crystal  symmetry  functional  average volume per atom [Å^3/atom]  expt.
α-MnMoO4-type CrVO4  C2/m  r2SCAN  11.7  volume = 11.66 Å³/atom (293 K, diffraction)
Ba2NpMoO6  I4/m, No. 87  r²SCAN+U  15.2  -
AsPO5  P212121, No. 19  HSE06  11.3  volume = 11.14 Å³/atom (diffraction)
orthorhombic YCoO3  -  r²SCAN+U  10.2  -
BaCaTi2O6  I4mm, No. 107  HSE06  12.5  -
Sc6Ni2In  Immm, No. 71  r2SCAN  20.5  -
Ag2CdSnSe3S  Pc  r²SCAN+rVV10  26.6  -
CsCuO  I4/mmm, No. 139  r2SCAN  24.5  CsCuO (Ama2): volume = 25.60 Å³/atom (diffraction)
MnPtF6  R-3, No. 148  r2SCAN  13.3  volume = 13.30 Å³/atom (diffraction)
LiInSe2  Pna21  r²SCANh  26.3  -
Sr2MgH6  P-3m1, No. 164  r²SCAN+rVV10  11.9  -
Zr5CrSb2  I4/mcm, No. 140  r2SCAN  21.7  -